Relaxed structures from a DFT study of interstitial Fe in C (Fd-3m)

They can include metastable forms and reference structures, such as a clean host or a free molecule. Learned potentials proposed many of the starting structures, and made any amorphous part.

A periodic cell (C128Fe), relaxed in r2SCAN with forces of up to 0.42 eV/Å left:
129
Lattice="7.1195 -7.1195 0 7.1195 0 7.1195 0 -7.1195 7.1195" pbc="T T T"
C 3.1 -2.237 1.323
C 1.315 -0.445 1.329
C 6.685 -5.772 1.359
C 4.896 -3.986 1.359
C 7.546 -8.457 2.223
C 5.785 -6.669 2.235
C 4.002 -4.893 2.233
C 2.209 -3.12 2.228
C 2.99 -0.527 3.032
C 6.673 -7.56 3.12
C 4.895 -5.782 3.122
C 8.463 -5.785 3.127
C 3.108 -4.011 3.115
C 6.684 -4.005 3.122
C 4.902 -2.266 3.082
C 1.316 -2.231 3.117
C 7.573 -10.215 4.008
C 9.304 -8.479 3.992
C 5.785 -8.445 4.01
C 4.003 -6.671 4.009
C 7.566 -6.67 4.009
C 2.221 -4.894 4.009
C 5.787 -4.894 4.009
C 3.998 -3.129 3.995
C 4.793 -0.643 4.669
C 6.685 -9.32 4.908
C 4.895 -7.559 4.898
C 8.462 -7.553 4.894
C 3.114 -5.783 4.897
C 6.678 -5.782 4.898
C 1.343 -3.992 4.902
C 4.894 -4.007 4.893
C 8.45 -3.991 4.901
C 3.091 -2.249 4.884
C 6.685 -2.236 4.887
C 10.168 -5.654 5.029
C 11.107 -8.481 5.734
C 7.599 -11.979 5.821
C 5.792 -10.175 5.832
C 9.342 -10.235 5.784
C 4.001 -8.446 5.788
C 7.576 -8.437 5.788
C 2.22 -6.671 5.786
C 5.787 -6.671 5.785
C 9.35 -6.654 5.796
C 4.004 -4.895 5.785
C 7.563 -4.89 5.79
C 5.785 -3.117 5.78
C 6.683 -11.098 6.703
C 4.895 -9.32 6.694
C 8.467 -9.334 6.677
C 3.107 -7.564 6.669
C 6.684 -7.558 6.674
C 10.258 -7.552 6.655
C 1.344 -5.778 6.689
C 4.894 -5.787 6.672
C 8.45 -5.779 6.689
C 3.116 -4.005 6.674
C 6.67 -4.004 6.676
C 10.211 -3.943 6.737
C 4.893 -2.223 6.657
C 8.438 -2.213 6.673
C 6.684 -0.444 6.702
C 12.038 -5.734 6.795
C 7.572 -13.791 7.584
C 5.792 -11.969 7.624
C 9.343 -12.014 7.564
C 3.997 -10.211 7.588
C 7.58 -10.222 7.577
C 11.127 -10.237 7.562
C 2.209 -8.452 7.56
C 5.79 -8.457 7.555
C 12.892 -8.453 7.565
C 9.364 -8.446 7.558
C 3.998 -6.684 7.551
C 7.573 -6.669 7.564
C 11.131 -6.668 7.586
C 5.784 -4.9 7.563
C 9.329 -4.881 7.588
C 7.552 -3.112 7.568
C 4.901 -7.597 8.414
C 3.09 -5.796 8.431
C 6.686 -5.792 8.444
C 8.466 -11.123 8.465
C 6.685 -9.342 8.457
C 10.247 -9.344 8.455
C 8.469 -7.563 8.45
C 12.015 -7.564 8.466
C 10.23 -5.78 8.465
C 4.894 -4.022 8.457
C 8.438 -4.007 8.467
C 6.658 -2.226 8.453
C 9.302 -13.807 9.32
C 11.107 -12.064 9.318
C 5.79 -10.244 9.341
C 12.893 -10.234 9.346
C 3.986 -8.505 9.294
C 7.584 -8.458 9.341
C 11.126 -8.451 9.35
C 5.818 -6.719 9.279
C 9.344 -6.67 9.349
C 7.576 -12.012 9.362
C 9.363 -10.24 9.352
C 7.553 -4.896 9.351
C 4.793 -6.011 10.035
C 10.257 -11.144 10.246
C 8.469 -9.349 10.237
C 12.014 -9.335 10.237
C 6.691 -7.58 10.22
C 10.235 -7.561 10.239
C 8.453 -5.783 10.237
C 6.685 -3.978 10.237
C 4.04 -7.011 10.788
C 9.352 -12.003 11.147
C 7.573 -10.235 11.13
C 11.13 -10.216 11.132
C 5.818 -8.519 11.08
C 9.344 -8.451 11.129
C 7.568 -6.671 11.129
C 13.028 -11.81 11.233
Fe 11.97 -13.064 11.852
C 10.23 -9.334 12.019
C 8.453 -7.564 12.016
C 6.773 -5.754 12.049
C 12.04 -11.003 12.065
C 9.329 -10.212 12.918
C 7.554 -8.449 12.903
C 11.049 -11.9 13.022
C 13.029 -13.684 13.108

A periodic cell (C128Fe, charge -4), relaxed in r2SCAN with forces of up to 0.41 eV/Å left:
129
Lattice="7.1195 -7.1195 0 7.1195 0 7.1195 0 -7.1195 7.1195" pbc="T T T"
C 6.668 -5.786 1.328
C 4.895 -4.011 1.328
C 3.136 -2.219 1.327
C 1.343 -0.426 1.327
C 7.576 -8.442 2.212
C 5.781 -6.68 2.226
C 4.001 -4.898 2.228
C 2.236 -3.103 2.213
C 6.68 -7.557 3.111
C 4.895 -5.785 3.115
C 8.459 -5.786 3.119
C 3.125 -4.001 3.111
C 6.674 -4.006 3.117
C 1.357 -2.207 3.104
C 4.894 -2.219 3.12
C 3.099 -0.461 3.144
C 7.615 -10.183 3.97
C 9.331 -8.468 4.002
C 5.791 -8.444 4.001
C 4.002 -6.675 4.007
C 7.561 -6.678 4.008
C 2.234 -4.889 4
C 5.781 -4.896 4.006
C 4.001 -3.119 4.008
C 10.901 -6.894 4.197
C 6.697 -9.321 4.889
C 4.897 -7.564 4.892
C 8.428 -7.59 4.906
C 3.118 -5.783 4.893
C 6.677 -5.785 4.895
C 1.359 -3.983 4.89
C 4.895 -4.006 4.895
C 8.46 -4.011 4.895
C 3.093 -2.255 4.908
C 6.668 -2.219 4.895
C 10.116 -5.869 4.978
C 4.806 -0.567 4.98
C 7.58 -11.993 5.746
C 5.805 -10.218 5.746
C 9.34 -10.242 5.782
C 4.008 -8.458 5.781
C 7.556 -8.458 5.781
C 11.076 -8.548 5.831
C 2.218 -6.672 5.781
C 5.781 -6.676 5.784
C 9.256 -6.721 5.829
C 4.002 -4.897 5.784
C 7.561 -4.899 5.787
C 5.781 -3.116 5.789
C 12.692 -6.907 6.015
C 10.897 -5.09 6.007
C 6.659 -11.141 6.648
C 4.902 -9.351 6.664
C 8.441 -9.359 6.68
C 3.118 -7.561 6.67
C 6.67 -7.567 6.677
C 10.195 -7.606 6.715
C 1.327 -5.78 6.664
C 4.897 -5.784 6.674
C 8.429 -5.797 6.699
C 3.111 -4.012 6.679
C 6.68 -4.002 6.667
C 10.217 -4.036 6.691
C 4.885 -2.252 6.698
C 8.464 -2.217 6.656
C 6.643 -0.462 6.692
C 11.928 -5.87 6.795
C 7.56 -13.794 7.554
C 5.756 -12.036 7.557
C 9.341 -12.025 7.566
C 4.003 -10.235 7.555
C 7.548 -10.249 7.564
C 11.127 -10.241 7.568
C 2.228 -8.451 7.561
C 5.772 -8.455 7.565
C 9.317 -8.479 7.587
C 12.911 -8.469 7.579
C 4.007 -6.672 7.568
C 7.558 -6.672 7.567
C 5.79 -4.891 7.553
C 9.331 -4.891 7.578
C 7.575 -3.103 7.551
C 11.079 -6.72 7.655
C 6.697 -5.779 8.43
C 4.9 -3.982 8.431
C 8.475 -3.992 8.436
C 6.685 -2.208 8.436
C 8.451 -11.131 8.459
C 10.232 -9.359 8.469
C 6.668 -9.349 8.459
C 4.902 -7.554 8.462
C 8.443 -7.57 8.468
C 12.005 -7.588 8.48
C 3.127 -5.78 8.463
C 10.212 -5.797 8.482
C 9.353 -13.796 9.346
C 7.559 -12.023 9.347
C 11.161 -11.993 9.329
C 5.775 -10.238 9.347
C 12.936 -10.186 9.295
C 4.004 -8.445 9.345
C 5.807 -6.636 9.328
C 7.615 -4.859 9.293
C 9.347 -10.252 9.362
C 7.548 -8.453 9.359
C 11.128 -8.458 9.352
C 9.341 -6.672 9.351
C 5.088 -5.597 10.087
C 6.806 -3.874 10.105
C 8.45 -9.349 10.242
C 12.02 -9.321 10.211
C 10.231 -7.569 10.24
C 8.479 -5.779 10.211
C 10.262 -11.14 10.25
C 6.659 -7.538 10.251
C 13.128 -11.793 10.905
C 9.348 -12.04 11.149
C 7.561 -10.238 11.134
C 11.16 -10.218 11.102
C 9.342 -8.456 11.135
C 5.756 -8.447 11.147
C 7.581 -6.637 11.102
C 12.206 -10.976 11.826
C 6.826 -5.596 11.824
Fe 12.131 -12.787 11.9
C 10.245 -9.353 12.01
C 8.445 -7.555 12.009
C 9.352 -10.236 12.906
C 7.56 -8.445 12.904

A periodic cell (C128Fe, charge -1, net moment 1 μB), relaxed in r2SCAN with forces of up to 0.60 eV/Å left:
129
Lattice="7.1195 -7.1195 0 7.1195 0 7.1195 0 -7.1195 7.1195" pbc="T T T"
C 3.102 -2.242 1.318
C 1.318 -0.443 1.33
C 6.685 -5.774 1.355
C 4.898 -3.989 1.354
C 7.549 -8.457 2.223
C 5.786 -6.671 2.231
C 4.003 -4.892 2.231
C 2.21 -3.12 2.226
C 2.996 -0.536 3.023
C 6.673 -7.561 3.119
C 4.896 -5.782 3.119
C 8.46 -5.785 3.126
C 3.11 -4.01 3.115
C 6.682 -4.005 3.119
C 4.901 -2.263 3.081
C 1.318 -2.23 3.118
C 7.576 -10.215 4.004
C 9.305 -8.478 3.989
C 5.785 -8.448 4.01
C 4.005 -6.671 4.009
C 7.565 -6.671 4.009
C 2.224 -4.892 4.009
C 5.786 -4.894 4.008
C 4 -3.127 3.995
C 4.79 -0.633 4.677
C 6.685 -9.325 4.906
C 4.896 -7.56 4.898
C 8.46 -7.555 4.895
C 3.115 -5.783 4.897
C 6.677 -5.781 4.898
C 1.353 -3.987 4.905
C 4.894 -4.006 4.893
C 8.444 -3.987 4.898
C 3.094 -2.244 4.885
C 6.682 -2.231 4.887
C 10.14 -5.655 5.027
C 11.109 -8.476 5.736
C 7.62 -11.979 5.821
C 5.791 -10.185 5.826
C 9.348 -10.232 5.782
C 4.003 -8.449 5.787
C 7.575 -8.44 5.787
C 2.224 -6.671 5.788
C 5.786 -6.672 5.786
C 9.339 -6.652 5.8
C 4.006 -4.895 5.785
C 7.561 -4.889 5.791
C 5.784 -3.114 5.78
C 6.689 -11.1 6.699
C 4.898 -9.326 6.691
C 8.468 -9.334 6.677
C 3.11 -7.566 6.67
C 6.682 -7.56 6.675
C 10.254 -7.552 6.655
C 1.353 -5.775 6.693
C 4.894 -5.787 6.674
C 8.444 -5.782 6.693
C 3.119 -4.004 6.676
C 6.669 -4.004 6.676
C 10.211 -3.946 6.734
C 4.893 -2.22 6.658
C 8.438 -2.213 6.672
C 6.689 -0.439 6.699
C 12.041 -5.743 6.777
C 7.576 -13.795 7.584
C 5.791 -11.974 7.614
C 9.348 -12.017 7.568
C 3.996 -10.215 7.584
C 7.579 -10.222 7.577
C 11.131 -10.237 7.563
C 2.21 -8.454 7.559
C 5.788 -8.459 7.556
C 12.897 -8.451 7.562
C 9.362 -8.446 7.56
C 4 -6.685 7.553
C 7.568 -6.668 7.568
C 11.134 -6.667 7.576
C 5.784 -4.9 7.566
C 9.327 -4.882 7.588
C 7.552 -3.112 7.568
C 4.901 -7.598 8.417
C 3.095 -5.795 8.435
C 6.682 -5.793 8.449
C 8.468 -11.122 8.465
C 6.685 -9.341 8.458
C 10.246 -9.344 8.455
C 8.467 -7.561 8.453
C 12.015 -7.564 8.461
C 10.233 -5.781 8.462
C 4.893 -4.022 8.46
C 8.438 -4.008 8.467
C 6.658 -2.226 8.454
C 9.304 -13.81 9.321
C 11.109 -12.063 9.324
C 5.788 -10.244 9.34
C 12.897 -10.238 9.348
C 3.978 -8.509 9.29
C 7.581 -8.454 9.345
C 11.127 -8.452 9.348
C 5.809 -6.715 9.287
C 9.345 -6.669 9.349
C 7.575 -12.013 9.359
C 9.362 -10.239 9.354
C 7.555 -4.895 9.352
C 4.79 -6.003 10.047
C 10.254 -11.144 10.248
C 8.467 -9.347 10.239
C 12.015 -9.339 10.236
C 6.686 -7.573 10.227
C 10.237 -7.561 10.238
C 8.454 -5.783 10.238
C 6.689 -3.981 10.241
C 4.024 -7.008 10.791
C 9.339 -12 11.148
C 7.567 -10.232 11.131
C 11.134 -10.223 11.133
C 5.809 -8.513 11.085
C 9.346 -8.45 11.13
C 7.566 -6.662 11.138
C 13.06 -11.829 11.244
Fe 11.918 -13.065 11.853
C 10.232 -9.337 12.019
C 8.454 -7.562 12.016
C 12.042 -11.022 12.056
C 6.785 -5.731 12.068
C 9.327 -10.211 12.917
C 7.555 -8.448 12.904
C 11.034 -11.902 13.018
C 13.058 -13.675 13.089

A periodic cell (C128Fe, charge -2), relaxed in r2SCAN with forces of up to 0.52 eV/Å left:
129
Lattice="7.1195 -7.1195 0 7.1195 0 7.1195 0 -7.1195 7.1195" pbc="T T T"
C 6.651 -5.79 1.314
C 4.871 -4.013 1.324
C 3.103 -2.23 1.325
C 1.321 -0.443 1.312
C 7.533 -8.455 2.195
C 5.755 -6.683 2.206
C 3.975 -4.901 2.211
C 2.207 -3.108 2.219
C 8.412 -5.733 3.042
C 6.625 -7.553 3.075
C 4.871 -5.789 3.099
C 3.103 -4.004 3.104
C 6.654 -4.006 3.1
C 1.311 -2.188 3.08
C 4.875 -2.233 3.11
C 3.119 -0.422 3.053
C 9.21 -8.251 3.812
C 7.43 -6.584 3.892
C 7.568 -10.222 4.003
C 5.776 -8.461 4
C 3.987 -6.685 3.991
C 2.215 -4.902 3.989
C 5.755 -4.896 3.993
C 4.006 -3.135 4.011
C 8.457 -7.226 4.536
C 6.65 -9.369 4.906
C 4.883 -7.574 4.882
C 3.106 -5.796 4.883
C 6.624 -5.768 4.861
C 10.238 -5.743 4.85
C 1.339 -4.014 4.887
C 4.897 -4.03 4.878
C 8.441 -4.002 4.872
C 6.669 -2.236 4.886
C 4.888 -0.473 4.903
C 3.297 -2.397 5.027
Fe 9.179 -8.287 5.598
C 9.209 -6.5 5.56
C 7.552 -12.025 5.774
C 5.754 -10.262 5.773
C 9.357 -10.319 5.801
C 3.993 -8.463 5.774
C 11.24 -8.539 5.847
C 2.214 -6.684 5.772
C 5.775 -6.691 5.77
C 3.999 -4.916 5.779
C 7.532 -4.886 5.763
C 5.799 -3.146 5.783
C 7.434 -8.598 5.908
C 8.427 -5.77 6.617
C 6.646 -11.155 6.673
C 4.878 -9.357 6.668
C 3.105 -7.573 6.663
C 6.651 -7.596 6.677
C 1.326 -5.793 6.663
C 4.891 -5.805 6.66
C 11.993 -5.802 6.664
C 3.111 -4.049 6.695
C 6.673 -4.017 6.658
C 10.222 -4.017 6.658
C 4.967 -2.275 6.702
C 8.448 -2.234 6.663
C 6.668 -0.455 6.666
C 8.357 -9.457 6.766
C 10.418 -7.721 6.826
C 7.549 -13.799 7.546
C 5.753 -12.033 7.546
C 7.567 -6.695 7.533
C 9.325 -4.91 7.535
C 9.336 -12.035 7.564
C 7.532 -10.296 7.603
C 11.132 -10.264 7.572
C 3.983 -10.244 7.551
C 2.212 -8.459 7.553
C 5.756 -8.463 7.572
C 9.356 -8.493 7.629
C 12.917 -8.473 7.574
C 3.997 -6.684 7.553
C 11.124 -6.705 7.564
C 5.783 -4.913 7.552
C 7.558 -3.124 7.554
C 4.882 -7.58 8.448
C 8.459 -7.579 8.444
C 3.106 -5.786 8.433
C 6.68 -5.8 8.437
C 10.224 -5.793 8.431
C 8.452 -4.013 8.441
C 6.671 -2.229 8.446
C 8.437 -11.143 8.454
C 6.646 -9.366 8.463
C 10.233 -9.385 8.477
C 12.017 -7.569 8.459
C 4.9 -4.025 8.454
C 9.336 -13.768 9.294
C 7.542 -11.999 9.307
C 11.121 -12.026 9.335
C 9.337 -10.253 9.343
C 5.755 -10.238 9.344
C 12.904 -10.245 9.343
C 3.993 -8.455 9.329
C 7.549 -8.465 9.335
C 11.12 -8.469 9.347
C 5.781 -6.687 9.331
C 9.335 -6.678 9.329
C 7.562 -4.904 9.333
C 10.225 -11.123 10.215
C 8.444 -9.353 10.222
C 12.012 -9.352 10.234
C 6.665 -7.579 10.227
C 10.222 -7.575 10.223
C 4.896 -5.8 10.227
C 8.45 -5.796 10.224
C 6.68 -4.01 10.232
C 11.114 -13.803 11.112
C 9.337 -11.984 11.077
C 12.899 -12.023 11.116
C 7.55 -10.236 11.11
C 11.117 -10.244 11.114
C 5.772 -8.467 11.118
C 9.334 -8.465 11.113
C 7.553 -6.684 11.114
C 12.002 -11.14 12.009
C 10.226 -9.354 12.003
C 8.445 -7.574 12.002
C 6.666 -5.796 12.008
C 12.891 -13.807 12.896
C 11.113 -12.021 12.884
C 9.331 -10.242 12.889
C 7.556 -8.463 12.894

A periodic cell (C128Fe, charge -3, net moment 1 μB), relaxed in DD-RSH-CAM with forces of up to 0.22 eV/Å left:
129
Lattice="7.1195 -7.1195 0 7.1195 0 7.1195 0 -7.1195 7.1195" pbc="T T T"
C 6.669 -5.787 1.33
C 4.893 -4.01 1.331
C 3.13 -2.219 1.328
C 1.341 -0.432 1.329
C 7.572 -8.442 2.215
C 5.78 -6.678 2.227
C 4 -4.898 2.229
C 2.236 -3.105 2.215
C 6.677 -7.558 3.112
C 4.895 -5.786 3.116
C 8.458 -5.789 3.121
C 3.123 -4.002 3.112
C 6.673 -4.008 3.116
C 1.357 -2.205 3.107
C 4.893 -2.221 3.119
C 3.092 -0.465 3.142
C 7.615 -10.183 3.97
C 9.327 -8.472 4.001
C 5.789 -8.445 4
C 4.002 -6.675 4.008
C 7.559 -6.679 4.008
C 2.234 -4.889 3.998
C 5.781 -4.897 4.007
C 4 -3.119 4.007
C 10.908 -6.885 4.183
C 6.7 -9.322 4.888
C 4.897 -7.564 4.893
C 8.428 -7.587 4.907
C 3.116 -5.784 4.894
C 6.673 -5.787 4.896
C 1.359 -3.982 4.888
C 4.894 -4.007 4.896
C 8.458 -4.011 4.898
C 3.095 -2.255 4.907
C 6.67 -2.222 4.897
C 10.119 -5.864 4.973
C 4.814 -0.56 4.972
C 7.581 -11.989 5.745
C 5.809 -10.217 5.746
C 9.341 -10.242 5.783
C 4.007 -8.459 5.782
C 7.556 -8.457 5.783
C 11.079 -8.537 5.827
C 2.219 -6.673 5.782
C 5.78 -6.676 5.787
C 9.263 -6.718 5.828
C 4.003 -4.898 5.785
C 7.559 -4.899 5.788
C 5.78 -3.119 5.788
C 12.713 -6.891 5.997
C 10.906 -5.072 5.993
C 6.661 -11.138 6.647
C 4.9 -9.354 6.662
C 8.442 -9.359 6.679
C 3.119 -7.561 6.67
C 6.67 -7.568 6.678
C 10.198 -7.603 6.711
C 1.328 -5.78 6.661
C 4.896 -5.784 6.675
C 8.428 -5.796 6.696
C 3.112 -4.012 6.678
C 6.678 -4.002 6.668
C 10.212 -4.032 6.695
C 4.883 -2.253 6.695
C 8.46 -2.218 6.66
C 6.648 -0.466 6.695
C 11.935 -5.861 6.786
C 7.557 -13.793 7.555
C 5.759 -12.036 7.556
C 9.341 -12.023 7.568
C 4.003 -10.239 7.557
C 7.548 -10.249 7.563
C 11.126 -10.244 7.568
C 5.775 -8.457 7.566
C 9.32 -8.478 7.588
C 12.907 -8.471 7.581
C 2.229 -8.448 7.558
C 4.006 -6.674 7.569
C 7.556 -6.672 7.567
C 11.08 -6.717 7.643
C 5.789 -4.89 7.555
C 9.327 -4.891 7.582
C 7.573 -3.105 7.552
C 6.699 -5.779 8.432
C 4.902 -3.983 8.433
C 8.476 -3.998 8.435
C 6.681 -2.205 8.434
C 8.451 -11.132 8.46
C 10.232 -9.359 8.468
C 6.667 -9.349 8.459
C 4.901 -7.552 8.465
C 8.442 -7.569 8.468
C 12.002 -7.586 8.481
C 3.131 -5.782 8.465
C 10.215 -5.797 8.482
C 9.35 -13.795 9.35
C 7.56 -12.023 9.348
C 11.162 -11.992 9.332
C 5.775 -10.239 9.348
C 12.938 -10.186 9.295
C 4.003 -8.447 9.349
C 5.81 -6.637 9.329
C 7.614 -4.86 9.294
C 9.345 -10.25 9.361
C 7.548 -8.454 9.359
C 11.125 -8.458 9.352
C 9.341 -6.673 9.351
C 5.088 -5.598 10.103
C 6.803 -3.877 10.107
C 8.45 -9.35 10.244
C 12.021 -9.322 10.211
C 10.233 -7.568 10.24
C 6.661 -7.539 10.25
C 8.478 -5.779 10.21
C 10.263 -11.14 10.251
C 13.122 -11.797 10.907
C 9.348 -12.038 11.148
C 7.559 -10.24 11.133
C 11.162 -10.22 11.102
C 9.342 -8.458 11.132
C 5.759 -8.448 11.147
C 7.58 -6.636 11.099
C 12.206 -10.991 11.828
C 6.812 -5.598 11.827
Fe 12.123 -12.794 11.906
C 10.249 -9.355 12.012
C 8.447 -7.552 12.008
C 9.349 -10.24 12.905
C 7.557 -8.445 12.903

A periodic cell (C128Fe), relaxed in DD-RSH-CAM with forces of up to 0.28 eV/Å left:
129
Lattice="7.1195 -7.1195 0 7.1195 0 7.1195 0 -7.1195 7.1195" pbc="T T T"
C 3.101 -2.236 1.324
C 1.314 -0.445 1.328
C 6.684 -5.772 1.359
C 4.896 -3.986 1.36
C 7.545 -8.457 2.223
C 5.784 -6.669 2.236
C 4.002 -4.893 2.235
C 2.21 -3.12 2.228
C 2.99 -0.527 3.034
C 6.673 -7.56 3.12
C 4.896 -5.782 3.123
C 8.461 -5.785 3.127
C 3.109 -4.01 3.116
C 6.682 -4.005 3.122
C 4.901 -2.264 3.084
C 1.315 -2.231 3.116
C 7.57 -10.216 4.009
C 9.302 -8.48 3.994
C 5.784 -8.444 4.01
C 4.003 -6.671 4.009
C 7.565 -6.67 4.009
C 2.222 -4.894 4.01
C 5.787 -4.894 4.01
C 3.998 -3.129 3.997
C 4.796 -0.636 4.675
C 6.683 -9.32 4.907
C 4.895 -7.558 4.898
C 8.46 -7.554 4.894
C 3.114 -5.782 4.898
C 6.678 -5.782 4.898
C 1.342 -3.993 4.903
C 4.894 -4.007 4.893
C 8.454 -3.995 4.9
C 3.091 -2.249 4.886
C 6.685 -2.236 4.887
C 10.183 -5.669 5.013
C 11.106 -8.481 5.734
C 7.595 -11.98 5.82
C 5.792 -10.175 5.832
C 9.341 -10.236 5.784
C 4.001 -8.445 5.788
C 7.575 -8.438 5.789
C 2.221 -6.67 5.786
C 5.786 -6.671 5.785
C 9.352 -6.656 5.796
C 4.005 -4.895 5.785
C 7.563 -4.891 5.789
C 5.785 -3.118 5.78
C 6.683 -11.096 6.704
C 4.896 -9.32 6.693
C 8.467 -9.334 6.677
C 3.109 -7.563 6.67
C 6.682 -7.558 6.675
C 10.258 -7.552 6.656
C 1.343 -5.776 6.688
C 4.895 -5.787 6.672
C 8.453 -5.78 6.685
C 3.116 -4.006 6.673
C 6.672 -4.005 6.676
C 10.212 -3.947 6.733
C 4.893 -2.225 6.656
C 8.44 -2.215 6.674
C 6.685 -0.446 6.702
C 12.04 -5.73 6.793
C 7.569 -13.79 7.582
C 5.791 -11.969 7.624
C 9.342 -12.015 7.563
C 3.996 -10.212 7.586
C 7.58 -10.221 7.579
C 11.126 -10.239 7.561
C 2.21 -8.452 7.559
C 5.788 -8.456 7.557
C 12.891 -8.454 7.564
C 9.363 -8.448 7.56
C 3.999 -6.682 7.551
C 7.573 -6.669 7.563
C 11.133 -6.668 7.587
C 5.784 -4.9 7.563
C 9.33 -4.883 7.586
C 7.552 -3.112 7.567
C 4.901 -7.596 8.416
C 3.091 -5.795 8.431
C 6.685 -5.792 8.443
C 8.467 -11.123 8.465
C 6.684 -9.342 8.458
C 10.248 -9.344 8.455
C 8.469 -7.562 8.451
C 12.016 -7.564 8.465
C 10.231 -5.779 8.466
C 4.894 -4.023 8.456
C 8.44 -4.005 8.465
C 6.658 -2.227 8.453
C 9.301 -13.806 9.319
C 11.106 -12.066 9.318
C 5.788 -10.243 9.343
C 12.892 -10.234 9.346
C 3.985 -8.502 9.297
C 7.582 -8.457 9.342
C 11.126 -8.45 9.35
C 5.814 -6.718 9.281
C 9.345 -6.671 9.349
C 7.574 -12.011 9.362
C 9.362 -10.24 9.351
C 7.554 -4.897 9.351
C 4.795 -6.007 10.043
C 10.258 -11.144 10.246
C 8.468 -9.348 10.237
C 12.015 -9.335 10.237
C 6.688 -7.577 10.222
C 10.236 -7.561 10.239
C 8.454 -5.782 10.237
C 6.686 -3.977 10.235
C 4.035 -7 10.8
C 9.354 -12.004 11.145
C 7.574 -10.237 11.131
C 11.132 -10.215 11.132
C 5.814 -8.518 11.081
C 9.344 -8.45 11.129
C 7.571 -6.671 11.129
C 13.017 -11.817 11.229
Fe 11.989 -13.064 11.851
C 10.232 -9.334 12.02
C 8.454 -7.563 12.017
C 12.042 -11.005 12.069
C 6.769 -5.748 12.052
C 9.331 -10.213 12.916
C 7.554 -8.449 12.902
C 11.056 -11.906 13.013
C 13.016 -13.689 13.1

A periodic cell (C128Fe, net moment 2 μB), relaxed in DD-RSH-CAM with forces of up to 0.15 eV/Å left:
129
Lattice="7.1195 -7.1195 0 7.1195 0 7.1195 0 -7.1195 7.1195" pbc="T T T"
C 3.106 -2.239 1.321
C 1.319 -0.444 1.329
C 6.685 -5.776 1.355
C 4.897 -3.993 1.352
C 7.549 -8.457 2.223
C 5.785 -6.672 2.232
C 4.003 -4.894 2.232
C 2.214 -3.12 2.227
C 3.013 -0.528 3.033
C 6.673 -7.561 3.118
C 4.896 -5.783 3.12
C 8.455 -5.786 3.123
C 3.112 -4.01 3.115
C 6.68 -4.006 3.119
C 4.9 -2.261 3.085
C 1.318 -2.232 3.116
C 7.573 -10.219 4.007
C 9.308 -8.477 3.992
C 5.785 -8.447 4.008
C 4.005 -6.672 4.008
C 7.562 -6.672 4.008
C 2.228 -4.892 4.009
C 5.785 -4.895 4.007
C 4.001 -3.127 3.997
C 4.812 -0.627 4.704
C 6.685 -9.325 4.904
C 4.896 -7.56 4.897
C 8.455 -7.557 4.894
C 3.118 -5.782 4.897
C 6.675 -5.783 4.897
C 1.355 -3.988 4.905
C 4.896 -4.008 4.893
C 8.441 -3.988 4.898
C 3.097 -2.243 4.885
C 6.684 -2.235 4.888
C 10.116 -5.662 5.018
C 11.107 -8.477 5.743
C 7.621 -11.977 5.823
C 5.794 -10.19 5.819
C 9.349 -10.231 5.784
C 4.003 -8.448 5.786
C 7.573 -8.442 5.787
C 2.228 -6.671 5.788
C 5.785 -6.673 5.785
C 9.328 -6.657 5.801
C 4.007 -4.895 5.785
C 7.557 -4.891 5.789
C 5.784 -3.117 5.78
C 6.689 -11.101 6.698
C 4.897 -9.328 6.687
C 8.466 -9.336 6.677
C 3.112 -7.564 6.671
C 6.68 -7.561 6.674
C 10.249 -7.553 6.659
C 1.355 -5.775 6.692
C 4.895 -5.787 6.672
C 8.441 -5.783 6.692
C 3.12 -4.005 6.675
C 6.669 -4.005 6.675
C 10.204 -3.944 6.736
C 4.894 -2.224 6.66
C 8.442 -2.215 6.674
C 6.693 -0.454 6.696
C 12.04 -5.756 6.792
C 7.572 -13.792 7.58
C 5.794 -11.981 7.61
C 9.349 -12.015 7.568
C 3.998 -10.216 7.583
C 7.577 -10.222 7.577
C 11.128 -10.237 7.562
C 2.214 -8.453 7.56
C 5.787 -8.459 7.555
C 12.896 -8.456 7.563
C 9.359 -8.448 7.561
C 4.002 -6.683 7.553
C 7.566 -6.671 7.567
C 11.13 -6.674 7.587
C 5.784 -4.9 7.564
C 9.327 -4.885 7.588
C 7.554 -3.114 7.566
C 4.901 -7.595 8.418
C 3.097 -5.795 8.437
C 6.684 -5.792 8.445
C 8.466 -11.123 8.464
C 6.682 -9.342 8.458
C 10.246 -9.345 8.455
C 8.465 -7.562 8.453
C 12.015 -7.567 8.463
C 10.23 -5.782 8.466
C 4.894 -4.02 8.456
C 8.443 -4.006 8.465
C 6.663 -2.227 8.453
C 9.309 -13.807 9.323
C 11.108 -12.057 9.322
C 5.787 -10.244 9.34
C 12.896 -10.236 9.344
C 3.983 -8.503 9.297
C 7.579 -8.455 9.345
C 11.127 -8.452 9.348
C 5.811 -6.712 9.285
C 7.561 -4.897 9.348
C 7.572 -12.012 9.357
C 9.359 -10.239 9.351
C 9.344 -6.672 9.351
C 4.809 -5.978 10.052
C 10.25 -11.141 10.246
C 8.465 -9.346 10.237
C 12.015 -9.336 10.233
C 6.685 -7.571 10.228
C 10.237 -7.562 10.238
C 8.458 -5.782 10.239
C 6.694 -3.983 10.226
C 4.038 -6.98 10.82
C 9.328 -11.997 11.142
C 7.566 -10.233 11.129
C 11.129 -10.212 11.125
C 5.812 -8.514 11.087
C 9.344 -8.449 11.127
C 7.575 -6.664 11.135
C 13.04 -11.859 11.21
Fe 11.924 -13.012 11.903
C 12.041 -11.007 12.044
C 10.23 -9.333 12.017
C 8.457 -7.56 12.017
C 6.791 -5.726 12.073
C 9.327 -10.211 12.914
C 7.561 -8.451 12.902
C 11.02 -11.905 13.015
C 13.038 -13.71 13.057
